Task: estimate the revTPSS result for iron dioxide (P4₂/mnm, #136).
Answer: magnetic moment 0.00 μ_B/atom

Task: estimate the r2SCAN meta-GGA result for O₆TbVZr (P-1, #2) (non-spin-polarized) (remark: 4f levels left out).
Answer: calculated min. direct gap 2.90 eV

Q: What does r2SCAN meta-GGA give for perovskite magnesium metagermanate?
A: The shear modulus G is 128 GPa and the Young's modulus (Y) is 321 GPa.

Q: What does r²SCAN+rVV10 give for BiLi₃MnTe (R-3m, #166)?
A: The shear modulus G is 21 GPa and the Young's modulus (Y) is 52 GPa.

Task: estimate the r2SCAN meta-GGA result for GaHfN (P3m1, #156).
Answer: magnetic moment 0.00 μ_B/atom

Q: What does revTPSS give for YCo3 (R-3m) (remark: the magnetic order is undecided)?
A: The magnetic moment is 0.90 μ_B/atom.
Measurements on it find a saturation moment per atom of 0.38 μB (crystalline, average Co moment).

Q: What does r2SCAN meta-GGA give for MgAl2O4 (Cmcm)?
A: The density is 3.96 g/cm³, the energy above the convex hull of competing phases is 97 meV per atom and the atomisation energy per atom is 6.05 eV atom⁻¹.
As measured, MgAl2O4 (Fd-3m) has a cohesive energy of 6.101 eV per atom. As measured, MgAl2O4 (spinel, Fd-3m) has a density of 3.55 g/cm³.

Q: What does r2SCAN meta-GGA give for CuLiMgS₄Si (I-4, #82)?
A: The magnetic moment is 0.00 μ_B/atom.

Task: estimate the r²SCAN+rVV10 result for nitronium nitrate (nitrogen(V) oxide) (non-spin-polarized).
Answer: atomic volume 11.3 Å3/atom
Experiment gives N2O5 (P63/mmc) a volume of 11.89 Å³/atom (diffraction).

Q: What does r²SCAN+rVV10 give for CoMn₂S₃ (C2, #5)?
A: The maximum local magnetic moment is 4.09 μB, the volume magnetization μ_0M is 0.20 T and the energy by which FM order is favored over the best competing order is -234 meV per magnetic atom.

Q: What does r²SCAN+U give for CuGaO₆Sc₂ (C2/m, #12)?
A: The atomic volume is 10.8 Å3/atom.

Q: What does r2SCAN meta-GGA give for COsTa₂ (P6₃/mmc, #194)?
A: The compression modulus is 298 GPa.

Task: estimate the HSE06 hybrid DFT result for BiGeO₆Sb (P312, #149).
Answer: calculated min. direct gap 4.18 eV

Q: What does r2SCAN meta-GGA give for Cr₃CuS₅ (Pna2₁, #33) (remark: the magnetic order is undecided)?
A: The magnetic moment is 0.67 μ_B/atom.

Q: What does r²SCAN+U+rVV10 give for Bi2Ni2O5 (C2/m)?
A: The calculated VBM–CBM gap is 1.60 eV.

Q: What does r²SCAN+U, by a search for non-collinear orders give for Fe₃InO₆ (Ia-3, #206)?
A: The net moment μ_net with unconstrained spin directions is 0.00 μB per formula unit.